Task: estimate the HSE06 hybrid DFT result for Y substituting for Nb in palmierite-type Ba3Nb2O8 in R-3m (1 in 4).
Answer: theoretical largest gap near E_F 3.759 eV, theoretical energy of the lowest unoccupied state relative to the highest occupied state 1.467 eV, net magnetic moment of the simulation cell (spin only) 2 Bohr magnetons and maximum spin magnetic moment on a single atom 0.578 Bohr magnetons

Task: estimate the PBEsol+DMFT result for neutral Co(Sc) in AuCo4Sc in F-43m, #216 (24-atom cell).
Answer: highest long-lived on-site d-electron moment in the paramagnetic (PM) phase 1.256 Bohr magnetons and maximum equal-time d-shell moment 1.791 Bohr magnetons

Q: What does DFT (PBEsol) give for Mo3Nb2 (0001) in R-3m, #166 (9.2 Å film)?
A: The surface energy γ is 3.5 J/m².

Task: estimate the DFT-LDA result for AuNi2Hf2 (100) in P4/mbm, #127 (10.4 Å film).
Answer: WF 4.0 eV

Experiment gives BiSbSe2Te (alloy, R-3m) a band gap of 0.26 eV (5 K, onset of infrared transmittance).
Q: What does r²SCAN+D3(BJ) give for BiSbSe2Te in R3m, #160?
A: The theoretical VBM–CBM gap is 0.8 eV.

Q: What does r2SCAN meta-GGA give for neutral V(Ti) (site 2 of 2) in AlGaNi2Co2Ti2 in P-4m2, #115 (32-atom cell, from the pure elements)?
A: The formation energy E_f is 3.5 eV.

Q: What does HSE06 hybrid DFT give for CoBaS2O8 in R-3, #148?
A: The theoretical largest gap near E_F is 5.012 eV, the theoretical energy of the lowest unoccupied state relative to the highest occupied state is 5.012 eV and the maximum spin magnetic moment on a single atom is 2.739 Bohr magnetons.

As measured, SnO2 (P42/mnm) has a band gap of 3.5 eV (n-type electrode).
Q: What does r2SCAN meta-GGA give for Mn(Sn) in rutile SnO2 (1 in 8) (remark: doubtful)?
A: The theoretical largest gap near E_F is 1.530 eV and the theoretical energy of the lowest unoccupied state relative to the highest occupied state is 1.530 eV.

Task: estimate the HSE06 hybrid DFT result for Al3RuTa2 in P63/mmc, #194.
Answer: theoretical VBM–CBM gap 0.0 eV

Q: What does HSEsol give for CsClF6 (11-20) in R-3, #148 (11.8 Å film)?
A: The ionization potential (IP) is 8.7 eV.

Task: estimate the r²SCAN+rVV10 result for NaGeP in P63mc, #186.
Answer: atomic volume 21 A^3/atom

Q: What does HISS give for a 2D sheet of CaO4Cl2 in Ccce, #68 (1 layer)?
A: The EA is 0.6 eV.